Computed values

r²SCAN run on TaP₂ (tantalum diphosphide) (space group C2/m, #12), (001)-oriented surface finished: γ_surf = 2.1 J/m^2
the study of doping limits (r²SCAN+rVV10, against HSE06's band edges) run on YInSe₂ (space group R3̄m, #166) finished: p-type doping limit above the VBM = -0.54 eV, depth of the n-type pinning level below the bottom of the conduction band = 1.08 eV
r²SCAN+rVV10 run on scheelite-type calcium molybdate (space group I4₁/a, #88) finished: ΔHf = -2.8 eV per atom; vs experimental value: formation enthalpy = -1546 kJ/mol, or -2.671 eV/atom (298 K, Kubaschewski's thermochemical tables)
PBE run on Pd(100) homoepitaxy under +2% strain at 540 K and a deposition rate of 0.3 ML/s finished: energy barrier for adatom migration on a terrace = 0.750 eV
r²SCAN+rVV10 run on Rb₂ZrO₃ (rubidium zirconate) (space group Cmcm, #63) finished: mean atomic volume = 19 A^3/atom
r²SCAN run on CaSiN₂ (calcium silicon nitride) (space group I4̄2d, #122) finished: mean atomic volume = 12 A^3/atom; vs experimental value: CaSiN2 (Pbca): volume = 12.11 Å³/atom (150 K, diffraction)
r²SCAN run on cubic AlN crystal with 10^15 magnesium atoms per cubic centimeter, grown at 1100 °C and anion share 0.8 in a hydrogen ambient of 10^−1 bar and subsequently heat-treated at 1100 °C (remark: hydrogen from H2 or its compound with the anion, whichever gives it the lower chemical potential) finished: Fermi level at 300 K = 0.342 eV, thermodynamic supersaturation = -1.46 eV
r²SCAN run on CaRh₂Ge₂ (space group I4/mmm, #139) finished: calculated band gap = 0.0 eV
r²SCAN+rVV10 run on TlAlTe₂ (space group I4/mcm, #140) finished: magnetic moment = 0.0 μB per atom
PBE run on mixed FSi–SiH dimer structure (ε = −2%) finished: strain and steric energy = 0.14 eV per dimer, ionization energy EI = 5.36 eV
r²SCAN run on hibonite (CA6) finished: mass density = 3.80 g/cm³, formation energy ΔEcp relative to the most competing phases = 2 meV atom⁻¹, atomisation energy per atom = 6.41 eV per atom; vs experimental value: density = 3.69 g/cm³ (hibonite)
r²SCAN+rVV10 run on stishovite (silicon dioxide) finished: mean atomic volume = 8 A^3/atom; vs experimental value: volume = 7.77 Å³/atom (300 K, diffraction)
golden-rule ionisation rates on PBE orbitals with energies matched to HSE06 run on Al₃GaSb₄ region 1.55 µm thick with a doping level of 1 × 10¹⁵ cm⁻³ finished: ionization threshold energy for electrons = 2.88 eV
r²SCAN run on RbNaGe2O3 (space group R32) finished: calculated band gap = 2.2 eV
r²SCAN run on LiLu₂Ir (space group Fm3̄m, #225) finished: mass density = 11.79 g/cm³, formation energy ΔEcp relative to the most competing phases = -51 meV atom⁻¹, atomisation energy per atom = 5.03 eV per atom, DOS at EF = 0.44 per eV per atom
r²SCAN+rVV10 run on delafossite cuprous aluminate (space group R3̄m, #166) finished: ΔHf = -2.3 eV per atom
PET-MAD corrected by r²SCAN, by classical dynamics run on KLu₂AgS₄ (space group R3m, #160), element: Ag, temperature: 600, vacancies: 0 finished: log Dtr (or upper bound) for Ag in the ideal lattice at T = 600 K = -4.64 log₁₀ of cm²/s, log₁₀ Ag-ion conductivity (or upper bound) of the defect-free crystal at 600 K from MD with a DFT-corrected potential = -0.22 S/cm, Ea for Ag diffusion (perfect lattice, DFT-corrected MLIP-MD) = 0.14 eV
r²SCAN+rVV10 run on Na₂ZrO₃ (sodium metazirconate) (space group C2/m, #12) finished: mass density = 4.18 g/cm³, formation energy ΔEcp relative to the most competing phases = -173 meV atom⁻¹, atomisation energy per atom = 5.65 eV per atom; vs experimental value: Na2ZrO3 (hexagonal): density = 4 g/cm³
r²SCAN+rVV10 run on PaTe (space group Pm3̄m, #221) finished: mass density = 11.19 g/cm³, formation energy ΔEcp relative to the most competing phases = 36 meV atom⁻¹, atomisation energy per atom = 5.48 eV per atom, DOS at EF = 0.98 per eV per atom
r²SCAN run on YAgS₂ (space group P1, #1) finished: mean atomic volume = 22 A^3/atom
the study of a defect (r²SCAN, against HSE06's band edges) run on lanarkite-type Pb₂O(SeO₄), interstitial hydrogen atom finished: defect formation energy E_f (EF at midgap, most favorable chemical potentials) = 0.89 eV
r²SCAN+rVV10 run on Cd₂(PO₄)(OH) (space group P1̄, #2) finished: mean atomic volume = 13 A^3/atom
optB86b-vdW run on GaAlPSe (space group R3̄m, #166) finished: mass density = 3.76 g/cm³, formation energy ΔEcp relative to the most competing phases = 8 meV atom⁻¹
r²SCAN run on BeZnAl₆As₈ (space group F4̄3m, #216) finished: ΔHf = -0.4 eV per atom